Formula & Space group & System & experiment & Theory & Result \\
\hline
zirconium(IV) telluride & P-3m1, No. 164 & P = 3 GPa & - & PBE+D3(BJ) & volume 26.3 Å³ per atom \\
tetragonal silicon(IV) sulfide & - & -1.5% biaxial strain parallel to (001) & unstrained SiS2 (I-42d): a = 5.42, c = 8.718 Å (X-ray diffraction); unstrained SiS2 (orthorhombic, Ibam): density 2.02 g/cm³ & DFT-LDA & lattice constant a 5.287 Å; lattice constant c 8.809 Å; density 2.488 g/cm³; mean distance to the nearest neighbour 2.132 Å; shortest distance from S to its first shell of neighbours 2.132 Å; longest distance from S to its first shell of neighbours 2.132 Å \\
Al₂InSb₃ & P3m1, No. 156 & - & - & r²SCAN & volume 31.3 Å³ per atom \\
sarcopside-type Ni3P2O8 & P21/c & - & - & r²SCAN & largest spin moment on one atom 1.667 μB \\